At the DFT (LDA) level, Ge4SeS3 [R3m] (remark: doubtful: it includes the strain energy of another functional's geometry) shows a ΔEf of -0.26 eV atom⁻¹. At the DFT-PBEsol level, the (111) surface of Cu2O [Pn-3m] (12.2 Å film) shows an E_vac − E_CBM of 4.33 eV. Measurements on Cu2O (cuprite, Pn-3m) find an electron affinity of 3.1 eV (300 K, approximate). At the PET-OMat-S (machine-learned potential) level, neutral antisite Pb on the Ag sublattice (Pb_Ag) (6-fold site) in Ag5Pb2O6 [P-31m, trigonal] (26-atom simulation cell, with respect to the elemental phases) shows a defect formation enthalpy ΔHf of -0.10 eV. At the DFT-PBEsol level, Zn at the Fe position (Zn_Fe) in FeCoB [Fmmm, orthorhombic] (substituted fraction x = 1/12) shows an energy of substitution of 1.02 eV. At the DFT-PBE level, In2AlBO6 [R32, rhombohedral] shows an electron effective mass of 0.32 m_0. According to rVV10, the neutral Mo vacancy (V_Mo) in WMoTe4 [P-6m2, hexagonal] (supercell of 24 atoms) has a calculated HOMO-LUMO gap of 0.000 eV. According to PBE+D3, B4N3P [R-3m, rhombohedral] has an electron effective mass of 0.69 m_0. At the DFT-r2SCAN level, CSi3 [R3m, rhombohedral] shows a ΔEf of 0.28 eV atom⁻¹. According to DFT (LDA), PtSSe [P3m1, trigonal] (remark: doubtful: it includes the strain energy of another functional's geometry) has a ΔEf of -0.45 eV atom⁻¹. According to HSE06@PBE, a (100)-oriented surface of stishovite (SiO2) [P42/mnm, tetragonal] (6.3 Å thin film) has a calculated minimum direct band gap of 6.669 eV. As measured, bulk SiO2 (P42/mnm) has an optical gap of 8.75 eV (single crystal, 290 K, optical absorption threshold). At the HSEsol level, Sn2S3Se [Pm, monoclinic] shows a calculated minimum direct band gap of 1.764 eV. According to DFT-PBEsol, a (100)-oriented surface of TiGeSi [C2/c, monoclinic] (4.2 Å thin film) has a calculated bandgap of 0.00 eV. At the DFT-PBE level, MnCoP [Pnma, orthorhombic] shows a near-Fermi-level density of states (DOS, window half-width ≈ 0.4 eV) of 0.514 states/eV per atom, a spin polarisation near the Fermi level of -15.88 % and a largest local spin magnetic moment μ_spin of 2.561 Bohr magnetons. According to PET-OMat-S (machine-learned potential), B at the Si position (B_Si) (site 3 of 6) in SiGe [P3m1, trigonal] (substituted fraction x = 1/18) has an energy of substitution of 0.78 eV. According to DFT-PBEsol, the (100) surface of B3NP2 [Imm2] (6.0 Å film) has an E_vac − E_CBM of 4.73 eV. At the DFT-PBEsol level, a 2D slab of AlGa7Te2Se2S4 (remark: doubtful: it includes the strain energy of another functional's geometry) shows a ΔEf of -0.53 eV atom⁻¹. According to PBE+D3(BJ), a (11-20)-oriented surface of MgGeN2 [P3m1, trigonal] (8.1 Å thin film) (remark: doubtful: it includes the strain energy of another functional's geometry) has a surface formation energy of 1.48 J/m2. At the rev-vdW-DF2 level, Ag at the Fe position (Ag_Fe) in CdI2-type FeI2 (doped with 25% silver) shows an a-axis lattice constant of 4.041 Å, a c-axis lattice parameter of 6.657 Å, an average bond length at the dopant site (6 nearest neighbors) of 2.930 Å and a ΔV_atom/V_atom of 3.157 %. At the PET-OMat-S+D3(BJ) (machine-learned potential) level, In2GaSe3 [Cm, monoclinic] shows a polycrystalline shear modulus in the Voigt-Reuss-Hill approximation of 14.46 GPa, a VRH Young's modulus of 36.99 GPa and a Hill-averaged Poisson ratio of 0.279. According to DFT-PBEsol, a (001)-oriented surface of K2NiF4-type Ba2SnO4 (13.3 Å thin film) has an E_vac − E_CBM of 1.30 eV. At the DFT (LDA) level, a (110)-oriented surface of MnZn [Pm-3m, cubic] (6.2 Å thin film) shows a calculated bandgap of 0.00 eV. According to MS2, Cs2TeSe4 [C2/m] has an orientationally averaged effective hole mass (harmonic average) of 0.776 m_0. At the PBE+D3(BJ) level, a 2D slab of TaAsBr [R3m, rhombohedral] (3L) shows a near-Fermi-level density of states (DOS, window half-width ≈ 0.2 eV) of 0.988 states/eV per atom. According to LDA+U, a (100)-oriented surface of Na2LiCo3O6 [C2/m, monoclinic] (12.6 Å thin film) has an E_vac − E_CBM of 2.61 eV.